Simulation summary

r²SCAN run on CoMoP2 (P63/mmc) finished: volume = 13.1 Å³/atom
r²SCAN run on AgLaOTe (P4/nmm) finished: volume = 22.4 Å³/atom
r²SCAN run on IrYBa3O6 (R-3c) finished: volume = 16.2 Å³/atom
r²SCAN run on Ca3Ga4O9 (Cmm2) finished: volume = 13.3 Å³/atom; vs experimental value: volume 13.39 Å³/atom (diffraction)
r²SCAN+rVV10 run on lead chlorobromide (Pnma) finished: volume = 27.1 Å³/atom
r²SCAN run on Cu3In3O8 (P21/c) finished: volume = 12.1 Å³/atom
r²SCAN run on Co4Cu3CaO12 (Im-3) finished: volume = 8.8 Å³/atom
r²SCAN run on weberite-type AlZnAg2F7 finished: volume = 12.6 Å³/atom
r²SCAN run on Sr2TiO(AsO4)2 (Cc) finished: volume = 13.1 Å³/atom
r²SCAN run on alpha-rhombohedral boron finished: volume = 7.2 Å³/atom; vs experimental value: volume 7.32 Å³/atom (diffraction)
r²SCAN run on Y2VO8P (I-4m2) finished: volume = 12.7 Å³/atom
r²SCAN+U run on PdFeSr2O6 (R-3) finished: volume = 12.1 Å³/atom
r²SCAN run on CaRuO3 (P6322) finished: volume = 13.3 Å³/atom; vs experimental value: CaRuO3 (Pnma): volume 11.29 Å³/atom (diffraction)
r²SCAN+rVV10 run on NH4CdCl3 (Pnma) finished: volume = 14.5 Å³/atom
r²SCAN+U run on MoIn3O7 (P21) finished: volume = 12.1 Å³/atom
r²SCAN run on Cu2ZnSnSeS3 (P1) finished: volume = 20.6 Å³/atom
r²SCAN+rVV10 run on diboron trisulfide (P21/c) finished: volume = 19.7 Å³/atom; vs experimental value: volume 20.04 Å³/atom (diffraction)
r²SCAN run on Ba7Cl2F12 (P-6) finished: volume = 19.4 Å³/atom
r²SCAN+rVV10 run on Ta2O11Se2 (R-3m) finished: volume = 14.2 Å³/atom
r²SCAN run on SrNbF7 (P21/m) finished: volume = 13.1 Å³/atom
r²SCAN+U run on CoK4O4 (P42/nmc) finished: volume = 17.6 Å³/atom
r²SCAN run on Rb2Sr(SeO4)2 (R-3m) finished: volume = 16.2 Å³/atom
r²SCAN run on CuNaAs2Se4 (Fmm2) finished: volume = 22.6 Å³/atom
r²SCAN run on Y2O2Te (I4/mmm) finished: volume = 19.2 Å³/atom